Computed values

[HSE12] Ti3Ru2Cu (P4/mmm): D(E) averaged from about 0.2 eV below to about 0.2 eV above EF = 0.434 states/eV per atom
[r²SCAN] LiYSTe (P3m1): static dielectric constant κ = 11.4
[PET-OMat-S (machine-learned potential)] Rh4TiAl5 (P4/mmm): formation enthalpy = -0.94 eV/atom
[HSE] YO2 (P-1): cell volume per atom = 13.4 Å³ per atom [experiment: YO2 (P21/c): volume = 17.16 Å³/atom (diffraction)]
[HISS] BaSrMg4Ag6 (P6/mmm), +4.5% biaxial strain in the (10-10) plane: computed energy band gap = 0.00 eV
[r²SCAN] Ti2NiAl3 (R-3m): frequency of the lowest Γ-point optical mode (negative values denote imaginary frequencies) = 124.9 1/cm
[SevenNet-0 (machine-learned potential)] Zr2CO (R-3m): cell volume per atom = 12.7 Å³ per atom
[MS2] LiInC (F-43m): cell volume per atom = 12.9 Å³ per atom
[PET-OMat-S (machine-learned potential)] Al2Co (P4/mmm): isotropic shear modulus μ (Hill approximation) = 77.66 GPa, E_VRH = 191.6 GPa, highest Γ-point phonon frequency of the simulation cell = 406.5 1/cm, isotropic Poisson ratio (VRH) = 0.234, vL (polycrystal) = 7.308 km s⁻¹, polycrystalline transverse sound velocity = 4.308 km s⁻¹
[optB86b-vdW] GeSb3 (R-3m): cell volume per atom = 28.4 Å³ per atom
[PET-OMat-S (machine-learned potential)] MnCu4In (F-43m), +3% uniaxial strain along [110], other dimensions held: frequency of the lowest Γ-point optical mode (negative values denote imaginary frequencies) = 61.41 1/cm
[rVV10] Mo2SSeTe2 (P3m1): computed minimum direct band gap = 0.193 eV